Calculated properties

Ni3Si in #221, biaxial ε_∥ = -1%, (001) plane; AM05 (remark: doubtful); D(E) averaged from about 0.2 eV below to about 0.2 eV above E_F 0.452 states/eV per atom
NbZr3O8 in #25; MACE-MPA-0 (machine-learned potential) (remark: without LO-TO splitting); ω_max(Γ) 650 cm^-1
FeNi in #221; DFT-LDA; E_form 0.14 eV per atom
polar orthorhombic ZrO2, +1.2% uniaxial deformation along [100]; GLLB-SC; calculated min. direct gap 7.128 eV; vs measured: unstrained ZrO2 (monoclinic, P21/c): smallest direct gap = 5.3 eV (electron energy loss spectroscopy)
FeNi4 in C2/m, +1.6% uniaxial strain along [100]; GGA-PBE; unit cell dimension a 8.429 Å; lattice parameter b 2.488 Å; c-axis length 6.143 Å; calculated density 8.665 g/cm^3; average nearest-neighbor distance 2.487 Å; minimum first-shell distance around Fe 2.488 Å; vs measured: unstrained Fe0.2Ni0.8 (alloy, fcc, Fm-3m): density = 8.65 g/cm³ (298 K)
GaTi6BSb in #174, -1% uniaxial deformation along [0001]; GGA-PBE; volume 16.0 Å³/atom
FeSi-type RuSi; DFT-LDA; volume 12.8 Å³/atom
GaS, sheet; HSE06@PBE; calculated band gap 3.27 eV